r2SCAN meta-GGA predicts that ordered Hg0.2Cd0.8S (I-4m2) has a net spin moment of 0.00 μB per atom.
HSE06 hybrid DFT predicts that chalcopyrite BeSiAs2 (I-42d) has a net spin moment of 0.00 μB per atom.
isotropic Eliashberg theory in r2SCAN predicts that Co7Ti4Si6 (Im-3m) has a superconducting critical temperature Tc (isotropic Migdal–Eliashberg, r2SCAN, with any spin–orbit coupling correction) of 0.0 K.
r2SCAN meta-GGA predicts that V3Ti (Fm-3m) has a r.m.s. velocity on the Fermi surface of 3.20 10⁵ m/s, a plasma frequency for light polarized along a of 4.69 eV, an unscreened plasma frequency along b of 4.69 eV and a c-axis plasma frequency of 4.69 eV.
rev-vdW-DF2 gives GeAs3Se6 (R3) a heat of formation of -0.05 eV atom⁻¹.
HSE06 hybrid DFT gives Ga3AlBi4 (P-43m) a calculated density of 6.93 g/cm3 and a signed distance to the hull of all other phases (positive above) of 4 meV atom⁻¹.
r2SCAN meta-GGA predicts that AgSmSe2 (P-421m) has a largest eigenvalue of κ_lat (r2SCAN, phonon BTE, T = 300 K) of 1.24 W/(m·K).
r2SCAN meta-GGA predicts that TiGaAl2 (I4/mmm) has a calculated density of 4.56 g/cm3, a signed distance to the hull of all other phases (positive above) of -2 meV atom⁻¹, an atomisation energy per atom of 4.12 eV atom⁻¹ and a density of states at the Fermi level of 0.36 per eV per atom.
r2SCAN+rVV10 gives Sc5Sb4S (R-3m) a calculated density of 5.25 g/cm3, a signed distance to the hull of all other phases (positive above) of 42 meV atom⁻¹, an atomisation energy per atom of 4.83 eV atom⁻¹ and a density of states at the Fermi level of 0.25 per eV per atom.
r2SCAN meta-GGA gives Ta4Li3O12 (P1) a frequency of the lowest-lying optical mode of 97 cm⁻¹.
HSE06 hybrid DFT predicts that HgAl2S4 (I-4) has a calculated minimum vertical gap between the valence and conduction bands of 3.23 eV.
r2SCAN meta-GGA predicts that AuNb (P4/nmm) has a calculated density of 13.54 g/cm3, a signed distance to the hull of all other phases (positive above) of 63 meV atom⁻¹, an atomisation energy per atom of 5.05 eV atom⁻¹ and a density of states at the Fermi level of 0.75 per eV per atom.
Boltzmann equation in r2SCAN+rVV10 predicts that ordered InSb0.5As0.5 (I-42d) (remark: without scattering by electrons) has a κL,max/κL,min at room temperature (r2SCAN, BTE) of 1.06, a lattice thermal conductivity along the least conductive direction at room temperature (BTE, r2SCAN) of 12.05 W/(m·K) and an average lattice thermal conductivity at room temperature from the Boltzmann transport equation with r2SCAN of 12.51 W/(m·K).
r2SCAN+rVV10 gives wurtzite AlN (P63mc) a bulk modulus B of 212 GPa. As measured, AlN (P63mc) has a bulk modulus of 210.4 GPa (wurtzite, derived from measured elastic constants).
Boltzmann equation in r2SCAN, with Hg's mass set to 112.4 gives ordered Mg0.5Hg0.5Se (I-42d) (temperature: 300, mass of: Hg, mass: 112.4) a relative coherence contribution to the lattice thermal conductivity at room temperature (BTE, r2SCAN, one element's mass changed) of 12.58 %, a 4-phonon to total scattering rate ratio τ_4ph⁻¹/τ_tot⁻¹ for heat-carrying modes with one element's mass rescaled (phonon BTE, r2SCAN, 300 K) of 34.7 %, a phonon MFP at 50% κL accumulation at room temperature from the r2SCAN BTE with the atomic mass of one element modified of 25.1 nm, a r2SCAN phonon thermal conductivity in the a direction at room temperature from Boltzmann transport theory with one element's mass artificially altered of 0.98 W/(m·K), a b-direction κph at room temperature from the Peierls–Boltzmann equation at the r²SCAN level, with one element assigned a different atomic mass of 0.98 W/(m·K) and a phonon thermal conductivity in the c direction at room temperature from the BTE with r2SCAN force constants and one element assigned a different mass of 1.12 W/(m·K).
PBEsol, quasi-harmonic to first order predicts that CoFe7 (Im-3m) has an average linear thermal expansion coefficient at room temperature (PBEsol) of 8.07 10⁻⁶/K, an average linear thermal expansion coefficient from 300 to 1000 K calculated with PBEsol of 8.6 10⁻⁶/K, a PBEsol Grüneisen parameter γ at room temperature of 1.46 and an αV BT (300 K, PBEsol) of 5.06 MPa/K.
B3LYP gives SnTi2O6 (P-31m) a high-frequency dielectric constant of 5.25, a min ω_opt(Γ) of -74 cm⁻¹ and a maximum zone-center phonon frequency with LO-TO splitting of 766 cm⁻¹.
r2SCAN meta-GGA predicts that the (11-2) surface of PaCs2F7 (C2/c) has a surface energy γ of 0.19 J/m2.
r2SCAN meta-GGA gives CaLa4N4 (I4/m) a bulk modulus B of 82 GPa.
r2SCAN meta-GGA predicts that the (101) surface of W5Ta6Ti (Immm) has an E_vac − EF of 4.00 eV.
Meep, on r2SCAN with the gap of HSE06 gives OsRb2O5 (I4mm) a dense L/S contrast of the mask of 100 % and a mask's best-focus shift between two pitches of 8.4 nm.
Boltzmann equation in r2SCAN gives rosiaite-type CaSb2O6 a κL,max/κL,min at room temperature (r2SCAN, BTE) of 2.72, a lattice thermal conductivity along the least conductive direction at room temperature (BTE, r2SCAN) of 6.12 W/(m·K), a mean phonon Γ/ω (r2SCAN, 300 K) of 0.9 % and an average lattice thermal conductivity at room temperature from the Boltzmann transport equation with r2SCAN of 13.15 W/(m·K).
rev-vdW-DF2 predicts that In5AgSe8 (P-42m) has a calculated minimum vertical gap between the valence and conduction bands of 0.20 eV. Experiment gives it a band gap of 1.1 eV (polycrystal, UV-vis absorption edge).
r2SCAN meta-GGA predicts that Mg2NCl (R-3m) has a heat of formation of -1.38 eV atom⁻¹.